Computed values

Q: What does DFT-PBEsol give for NaMg2AlSe4 (I-42m)?
A: The lowest optical-branch frequency at the BZ center (negative for an imaginary mode) is 63.04 cm⁻¹, the mean clamped-ion dielectric constant is 4.762, the isotropic average of the lattice thermal conductivity tensor at 300 K is 2.818 W/m·K, the in-plane (⊥ c) lattice thermal conductivity at 300 K is 2.980 W/m·K, the c-axis phonon thermal conductivity κph at T = 300 K is 2.495 W/m·K and the average κL at 300 K (isotopically pure) is 2.858 W/m·K.

Q: What does MACE-MPA-0 (machine-learned potential) give for Al5Co4Ru (P4/mmm)?
A: The elastic stiffness constant C44 is 130.7 GPa, the ν_VRH is 0.247, the polycrystalline longitudinal sound velocity is 7.205 km/s, the vt (polycrystal) is 4.177 km/s and the Debye temperature from elastic constants is 602.3 K.

Q: What does DFT-PBEsol give for KNaLiVTe4 (I-4)?
A: The lowest optical-branch frequency at the BZ center (negative for an imaginary mode) is 28.82 cm⁻¹.

Q: What does AM05 give for ordered Ba0.2Sr0.8 (R-3m)?
A: The formation energy from the elements is -0.04 eV/atom.

Q: What does HSE06+D3(BJ) give for ordered PtS0.75Se1.25 (P3m1) (remark: doubtful: it relaxed to a cell whose proportions differ from the given one's by over 8%)?
A: The formation energy from the elements is -0.49 eV/atom.

Task: estimate the DFT-PBEsol result for rock-salt titanium nitride (Fm-3m).
Answer: bulk modulus B0 301 GPa
Experiment gives it a bulk modulus of 277 GPa.

Task: estimate the DFT-r2SCAN result for GaSc2YN4 (Pm).
Answer: lowest optical-branch frequency at the BZ center (negative for an imaginary mode) 91.90 cm⁻¹

Task: estimate the evGW0@PBEsol result for gallium niobate (I-4) (+1% uniaxial strain along [110]).
Answer: theoretical bandgap energy 7.32 eV

Q: What does DFT-HSE06 give for GaBNP (Pmc21) (-2.4% uniaxial strain along [100])?
A: The theoretical bandgap energy is 1.25 eV.

Task: estimate the DFT-PBEsol result for TiRuGa (Imma).
Answer: bulk modulus B0 181 GPa

Task: estimate the PET-OMat-S (machine-learned potential) result for PbCdSn2Se4 (C2/m) (+1.5% biaxial strain in the (010) plane).
Answer: lowest optical-branch frequency at the BZ center (negative for an imaginary mode) -37.78 cm⁻¹

Q: What does r2SCAN+D4 give for phosphorus (Amm2) (+2% biaxial strain in the (001) plane)?
A: The atomic volume is 21.9 Å3/atom.
Experimentally, unstrained P (Cmce) has a volume of 19.03 Å³/atom (293 K, diffraction).